First-principles data

LiYS2 (R-3m, #166) / PET-OMat-S (machine-learned potential) / compression modulus: 48 GPa
ordered Ge1.5Sn1.5N4 (Cc, #9) / SevenNet-0 (machine-learned potential) / compression modulus: 121 GPa
HfSSe (P3m1, #156) / rev-vdW-DF2 / compression modulus: 36 GPa
MgZn5O6 (R3, #146) / rigid-ion Morse (force field) / compression modulus: 145 GPa
SiGe (R-3m), on the lattice of SiSn / GFN1-xTB (tight binding) / compression modulus: 57 GPa
nickel monoaluminide (NiAl) (R-3m, #166), initial structure: CuPt type / PET-OMAD-S (machine-learned potential) / compression modulus: 137 GPa; vs measured: NiAl (Pm-3m): bulk modulus 158 GPa
ordered ZnS0.5Te0.5 (P3m1, #156) / PBEsol / compression modulus: 60 GPa
AlFe2Si (Fm-3m, #225) / PBEsol / compression modulus: 236 GPa
Cr2Zr2C3Si (P3m1, #156) / SevenNet-0 (machine-learned potential) / compression modulus: 217 GPa
InGaAlN3 (Cc, #9) / SevenNet-0+D3(BJ) (machine-learned potential) / compression modulus: 176 GPa
HfGeSi2O8 (Pm) / PET-OMAD-S+D3(BJ) (machine-learned potential) / compression modulus: 261 GPa
Zn5S3Se2 (I-4m2) / r2SCAN / compression modulus: 73 GPa
indium(II) sulfide (InS) (Fm-3m, #225) / PBEsol / compression modulus: 66 GPa
PbGe (F-43m), on the lattice of SnGe / PBEsol / compression modulus: 66 GPa
MnCo3 (P4/mmm, #123) / MEAM (force field) / compression modulus: 187 GPa
PtCoNiSi6 (I4mm, #107) / MACE-MPA-0 (machine-learned potential) / compression modulus: 160 GPa
LaBiAl2O6 (P4/mmm, #123) / MACE-MPA-0 (machine-learned potential) / compression modulus: 197 GPa
rocksalt hafnium(III) nitride (Fm-3m, #225) / PBE / compression modulus: 270 GPa; vs measured: bulk modulus 306 GPa (rock salt, from single-crystal elastic constants)
CdCrTe2 (R3m, #160) / PET-OMat-S (machine-learned potential) / compression modulus: 38 GPa
Ba4HfSnO8 (C2/m, #12) / SevenNet-0 (machine-learned potential) / compression modulus: 97 GPa
Ca2ZnH6 (I4/mmm) / PET-OMAD-S (machine-learned potential) / compression modulus: 51 GPa
ordered Sc0.8Al0.2N (R-3m, #166) / PBEsol / compression modulus: 220 GPa
TiSi4C5 (R3m, #160) / PET-OMat-S (machine-learned potential) / compression modulus: 192 GPa
PbSiC2 (P3m1, #156) / LDA / compression modulus: 161 GPa